Calculated properties

- V3WO8 [Cmmm], on the lattice of Nb3WO8: LAK magnetic moment 0.4 μB per atom
- Na2ZnTaO4 [P-6m2]: r2SCAN formation energy per atom -2.0 eV per atom
- tetragonal AuGaTe2 [I4_1/amd, tetragonal]: PBEsol (remark: doubtful: the k-mesh, or the interpolation on it, may be too coarse) D(E) averaged from about 0.4 eV below to about 0.4 eV above E_F 0.457 states/eV per atom
- orthorhombic ordered Sn0.5Ge0.5O2 [Cmmm, orthorhombic], (001) biaxial strain, ε = +1%: PBE0@PBE calculated electronic band gap 3.4 eV
- rhombohedral Li2TaNbO6 [R3, rhombohedral]: PBEsol directionally averaged hole effective mass (harmonic mean) 1.843 m_0
- Zr2Ti2VN5 [R-3m]: SevenNet-0 (machine-learned potential) frequency of the lowest Γ-point optical mode (negative values denote imaginary frequencies) 101.7 cm⁻¹
- trigonal ScVBr6 [P-31m, trigonal], -2% [1-100] uniaxial strain: rVV10 V/N 29 Å3/atom
- monoclinic Hf3ZrTi2N6 [Pm, monoclinic], (001) biaxial strain, ε = +0.75%: RPBE D(E) averaged from about 0.4 eV below to about 0.4 eV above E_F 0.371 states/eV per atom
- orthorhombic Mn3Ni3Sn2 [Amm2, orthorhombic], (001) biaxial strain, ε = +2.4%: PBEsol D(E) averaged from about 0.2 eV below to about 0.2 eV above E_F 0.891 states/eV per atom, spin polarization P close to the Fermi level -15.14 %, maximum site-projected spin moment 2.333 μ_B, elastic strain energy 9.550 meV per atom, half-trace of the in-plane stress tensor (compression negative) 4.831 GPa
- NaCl-type cadmium selenide: r2SCAN+rVV10 V/N 23 Å3/atom [experiment: CdSe (P63mc): volume = 28.05 Å³/atom (diffraction)]
- WMoS2Se2 [P3m1], -2% biaxial strain in the (0001) plane: GFN1-xTB (tight binding) calculated electronic band gap 0.6 eV [experiment: WMoS2Se2 (alloy, P63/mmc): optical gap = 1.74 eV (nanostructure, UV-Vis absorbance)]
- tetragonal TaVN2 [P4/mmm, tetragonal]: r2SCAN magnetic moment 0.5 μB per atom
- CuPt-ordered In0.5Ga0.5P [R3m, rhombohedral], +2% biaxial (0001) strain at constant perpendicular cell length: LDA (remark: without LO-TO splitting) ω_max(Γ) 347 cm⁻¹ [experiment: unstrained In0.5Ga0.5P (alloy, F-43m): highest zone-centre phonon = 372 cm⁻¹ (infrared transmission)]
- vanadium dioxide(B) [C2/m, monoclinic], -3% [100] uniaxial strain: r2SCAN magnetic moment 0.3 μB per atom
- WTe2, sheet: RPBE E_vac − E_CBM 3.6 eV
- trigonal InAlB2N4 [P3m1, trigonal]: PET-OMat-S (machine-learned potential) frequency of the lowest Γ-point optical mode (negative values denote imaginary frequencies) 46.39 cm⁻¹